DFT results

* SrVNiAs2 (I-4m2): DFT-PBEsol bulk modulus 74 GPa
* Ni2HfB2 (I4/mmm): DFT-PBEsol bulk modulus 257 GPa
* V5Nb (P-3m1): PET-MAD-S 1.6 (machine-learned potential) bulk modulus 134 GPa
* Zn3BeSe2STe (Cm): PET-MAD-S 1.6 (machine-learned potential) bulk modulus 62 GPa
* ZnLuCa (I4mm): hybrid DFT (HSE06) bulk modulus 38 GPa
* PtIrRuTi (Pmmm): DFT-PBEsol bulk modulus 294 GPa
* RuFe3Si4 (Im-3m): DFT (r2SCAN) bulk modulus 268 GPa
* Pd2SSe (P-4m2): PET-OMAD-S (machine-learned potential) bulk modulus 92 GPa
* LaPd4Zn (Cmmm): DFT-PBEsol bulk modulus 138 GPa
* NbTaV2C4 (Pmmm): PET-OMAD-S (machine-learned potential) bulk modulus 285 GPa
* InSbO4 (I4_1/amd): DFT-PBEsol bulk modulus 142 GPa
* Cs2KIrO6 (Fm-3m): DFT-PBEsol bulk modulus 40 GPa
* InCaSr2N3 (P4/mmm): SevenNet-l3i5 (machine-learned potential) bulk modulus 56 GPa
* Ba8Zn3Cd (C2/m): DFT-PBEsol bulk modulus 16 GPa
* AlLu2CaO (P4/mmm): hybrid DFT (HSE06) bulk modulus 76 GPa
* Al3Sc2N5 (Imm2): MACE-MPA-0 (machine-learned potential) bulk modulus 164 GPa
* Rb6Cs2Te3Se (Fmm2): DFT-PBEsol bulk modulus 13 GPa
* CuCoTa10 (C2/m): DFT-PBEsol bulk modulus 209 GPa
* In3Cu2La (P6/mmm): DFT-PBEsol bulk modulus 81 GPa
* Au3AgTa4Zr4 (I4mm): PET-OMAD-S (machine-learned potential) bulk modulus 144 GPa
* ZnAgHfMg (F-43m): hybrid DFT (HSE06) bulk modulus 94 GPa
* Pt2PbSrBa2O6 (Cm): MACE-MPA-0 (machine-learned potential) bulk modulus 82 GPa
* face-centered cubic Au: DFT (r2SCAN) bulk modulus 154 GPa; vs experiment: bulk modulus 167 GPa (fcc, ultrasonic)
* ZrHf5C (Cm): PET-MAD-S 1.6 (machine-learned potential) bulk modulus 98 GPa